Simulation summary

orthorhombic Cu₂Ba₂O₅ (Pna2₁)
functional: DFT (r2SCAN)
elastic constant C11: 46.6 GPa
elastic constant C12: 22.8 GPa
elastic constant C13: 49.6 GPa
elastic constant C22: 65.6 GPa
elastic constant C23: 43.4 GPa
elastic constant C33: 126 GPa

ZnBeSe2 (Pna21)
functional: DFT (r2SCAN)
elastic constant C44: 34.7 GPa
elastic constant C55: 33.8 GPa
elastic constant C66: 40.9 GPa

monoclinic CsMoO₁₁N₃ (C2)
functional: DFT (r2SCAN)
elastic constant C44: 4.3 GPa
elastic constant C55: 5.8 GPa
elastic constant C66: 7.3 GPa
elastic constant C15: -3.1 GPa
elastic constant C25: 0.1 GPa
elastic constant C35: -1.3 GPa

monoclinic TiCr₂Sr₃O₉ (C2)
functional: r2SCAN+U and PBEsol+U
elastic constant C44: 117 GPa
elastic constant C55: 115 GPa
elastic constant C66: 122 GPa
elastic constant C15: -3.2 GPa
elastic constant C25: 6.3 GPa
elastic constant C35: 2.1 GPa

4H-AlN (P63mc)
functional: DFT (r2SCAN)
elastic constant C11: 406 GPa
elastic constant C12: 144 GPa
elastic constant C13: 90.9 GPa
elastic constant C33: 435 GPa
elastic constant C44: 118 GPa

monoclinic GdKGeS₄ (P2₁)
functional: r2SCAN+rVV10 and HSE06
elastic constant C46: 0.3 GPa

monoclinic Zn₂SeO₇Te (P2₁)
functional: DFT (r2SCAN)
elastic constant C11: 121 GPa
elastic constant C12: 34.8 GPa
elastic constant C13: 42.9 GPa
elastic constant C22: 68.5 GPa
elastic constant C23: 30.2 GPa
elastic constant C33: 84.3 GPa

BiO(IO3) (Pca21)
functional: r2SCAN+rVV10 and r2SCAN
elastic constant C44: 43.6 GPa
elastic constant C55: 35.2 GPa
elastic constant C66: 38.7 GPa

rhombohedral NbCu₃Te₃Se (R3m)
functional: r2SCAN+rVV10 and r2SCAN
elastic constant C11: 78.5 GPa
elastic constant C12: 24.9 GPa
elastic constant C13: 20.7 GPa
elastic constant C33: 65.2 GPa
elastic constant C44: 24.7 GPa
elastic constant C14: 1.6 GPa

tetragonal TaAlO₄ (I4₁md)
functional: DFT (r2SCAN)
elastic constant C11: 470 GPa
elastic constant C12: 52.4 GPa
elastic constant C13: 156 GPa
elastic constant C33: 503 GPa
elastic constant C44: 136 GPa
elastic constant C66: 64.4 GPa

rhombohedral Cu₃TeS₃F (R3m)
functional: DFT (r2SCAN)
elastic constant C11: 108 GPa
elastic constant C12: 49.5 GPa
elastic constant C13: 45.8 GPa
elastic constant C33: 107 GPa
elastic constant C44: 13.0 GPa
elastic constant C14: -6.8 GPa

orthorhombic Li₂NaAsO₄ (Pmn2₁)
functional: DFT (r2SCAN)
elastic constant C44: 20.2 GPa
elastic constant C55: 46.9 GPa
elastic constant C66: 48.7 GPa

monoclinic Ag₂BaGeSe₂S₂ (C2)
functional: r2SCAN+rVV10 and r2SCAN
elastic constant C44: 21.8 GPa
elastic constant C55: 21.5 GPa
elastic constant C66: 18.7 GPa
elastic constant C15: -11.6 GPa
elastic constant C25: -9.7 GPa
elastic constant C35: -12.7 GPa

monoclinic ordered CuBSe₀.₅S₁.₅ (C2)
functional: DFT (r2SCAN)
elastic constant C46: -5.6 GPa

monoclinic CsLiSO₃·2H₂O (Cm)
functional: DFT (r2SCAN)
elastic constant C46: 1.8 GPa

monoclinic CrAlInF₆ (C2)
functional: r2SCAN+U and HSE06
elastic constant C46: -3.2 GPa

orthorhombic NiMnO₃H (Cmc2₁)
functional: r2SCAN+U and HSE06
elastic constant C11: 337 GPa
elastic constant C12: 86.5 GPa
elastic constant C13: 79.9 GPa
elastic constant C22: 282 GPa
elastic constant C23: 94.9 GPa
elastic constant C33: 201 GPa

Sr2ZnGe2OS6 (P-421m)
functional: DFT (r2SCAN)
elastic constant C11: 89.0 GPa
elastic constant C12: 38.2 GPa
elastic constant C13: 26.7 GPa
elastic constant C33: 86.3 GPa
elastic constant C44: 22.1 GPa
elastic constant C66: 26.8 GPa

Na2ZnGe2S6 (Cc)
functional: DFT (r2SCAN)
elastic constant C46: 2.2 GPa

SrAl2(PO4)2F2 (P212121)
functional: DFT (r2SCAN)
elastic constant C11: 207 GPa
elastic constant C12: 74.1 GPa
elastic constant C13: 63.3 GPa
elastic constant C22: 215 GPa
elastic constant C23: 68.2 GPa
elastic constant C33: 210 GPa

cubic AlCo₄CuSe₈ (F4̄3m)
functional: DFT (r2SCAN)
elastic constant C11: 151 GPa
elastic constant C12: 71.3 GPa
elastic constant C44: 58.7 GPa

Ca4LuO(BO3)3 (Cm)
functional: DFT (r2SCAN)
elastic constant C11: 189 GPa
elastic constant C12: 74.8 GPa
elastic constant C13: 85.1 GPa
elastic constant C22: 194 GPa
elastic constant C23: 72.7 GPa
elastic constant C33: 170 GPa

monoclinic AsOF (Cc)
functional: r2SCAN+rVV10 and r2SCAN
elastic constant C46: 0.1 GPa

trigonal Se
functional: r2SCAN+rVV10 and r2SCAN
elastic constant C11: 22.7 GPa
elastic constant C12: 8.5 GPa
elastic constant C13: 21.4 GPa
elastic constant C33: 90.1 GPa
elastic constant C44: 22.7 GPa
elastic constant C14: 8.6 GPa
expt.: C11 = 18.7 GPa (hexagonal, single crystal, 300 K), C12 = 7.1 GPa (hexagonal, single crystal, 300 K), C13 = 20.2 GPa (at room temperature, on a single crystal), C33 = 83.6 GPa (at room temperature, on a single crystal), C44 = 18.3 GPa (at room temperature, on a single crystal)

Ba2ScInS5 (Cmc21)
functional: r2SCAN+rVV10 and r2SCAN
elastic constant C11: 103 GPa
elastic constant C12: 27.2 GPa
elastic constant C13: 36.5 GPa
elastic constant C22: 65.1 GPa
elastic constant C23: 33.5 GPa
elastic constant C33: 76.6 GPa

AuGaS2 (Cc)
functional: DFT (r2SCAN)
elastic constant C11: 79.0 GPa
elastic constant C12: 23.1 GPa
elastic constant C13: 35.2 GPa
elastic constant C22: 36.3 GPa
elastic constant C23: 21.0 GPa
elastic constant C33: 40.6 GPa

orthorhombic VLiCs₂O₄ (Cmc2₁)
functional: DFT (r2SCAN)
elastic constant C11: 83.8 GPa
elastic constant C12: 17.7 GPa
elastic constant C13: 15.1 GPa
elastic constant C22: 45.4 GPa
elastic constant C23: 19.8 GPa
elastic constant C33: 64.9 GPa

monoclinic ordered Sr₁.₂₅Ca₀.₇₅Si (Pm)
functional: DFT (r2SCAN)
elastic constant C11: 59.6 GPa
elastic constant C12: 18.2 GPa
elastic constant C13: 19.4 GPa
elastic constant C22: 68.1 GPa
elastic constant C23: 28.5 GPa
elastic constant C33: 61.8 GPa

gamma-SeO2 (Pmc21)
functional: r2SCAN+rVV10 and r2SCAN
elastic constant C44: 10.1 GPa
elastic constant C55: 13.0 GPa
elastic constant C66: 17.2 GPa

monoclinic K₃VO₈C (Cm)
functional: DFT (r2SCAN)
elastic constant C44: 19.1 GPa
elastic constant C55: 18.6 GPa
elastic constant C66: 8.5 GPa
elastic constant C15: 3.6 GPa
elastic constant C25: 0.8 GPa
elastic constant C35: 0.6 GPa

tetragonal In₂SiTe (I4̄2d)
functional: r2SCAN+rVV10 and r2SCAN
elastic constant C11: 67.0 GPa
elastic constant C12: 39.5 GPa
elastic constant C13: 38.3 GPa
elastic constant C33: 70.1 GPa
elastic constant C44: 29.1 GPa
elastic constant C66: 29.7 GPa

orthorhombic CuBaF₄ (Cmc2₁)
functional: r2SCAN and HSE06
elastic constant C44: 17.1 GPa
elastic constant C55: 33.7 GPa
elastic constant C66: 21.7 GPa